## HfTiN2 (P4/mmm, no. 123), +1.2% shear strain between [100] and [001]
r2SCAN results
theoretical bandgap energy: 0.00 eV

## WMoS3O (P1, no. 1)
PBEsol results
remark: doubtful: the cells may differ in a second way, such as a distortion that only some of them made, so their differences needn't come from the stated change
average DOS within approximately ±0.4 eV of the Fermi level: 0.334 states/eV per atom
energy relative to the Amm2 ordering: -72.05 meV/atom

## LiCuBi (F-43m, no. 216)
vdW-DF-cx results
cell volume per atom: 21.0 Å^3/atom

## B2AsSb (P-4m2, no. 115)
PBEsol results
formation enthalpy: 0.23 eV/atom

## rock-salt LiCl, -1% biaxial strain in the (001) plane
PBE+D3(BJ) results
cell volume per atom: 15.7 Å^3/atom
measured: unstrained LiCl (Fm-3m): volume = 17.00 Å³/atom (diffraction)

## Hf2V (P-6m2)
PW91 results
formation enthalpy: 0.21 eV/atom

## InAlSb2 (R3m, no. 160), at 4 GPa
PBE0@PBE results
theoretical Eg (direct): 1.966 eV

## ScGa2N3 (P3m1, no. 156)
LDA results
bulk modulus B0: 179 GPa